First-principles data

crystal; symmetry; system; functional; volume [Å³/atom]; measured
antiperovskite CCdNi3; -; -; PBEsol; 11; -
SeTe3Zn4; P-43m, no. 215; -; LDA; 26; -
wurtzite CdS; P63mc, no. 186; -; PBE; 26; volume = 25.12 Å³/atom (diffraction)
L12 Pt3Sn; -; at 9 GPa; LDA; 15; Pt3Sn (Pm-3m) at ambient pressure: volume = 16.00 Å³/atom (diffraction)
zinc-blende GeSi; F-43m, no. 216; at 2 GPa; Tersoff (force field); 21; -
Nb3W3Al2; R32; -; r2SCAN; 16; -
CdNV3; Pm-3m, no. 221; -; PBEsol; 12; -
AlGeLa; I41md, no. 109; -; r2SCAN; 24; volume = 23.23 Å³/atom (diffraction)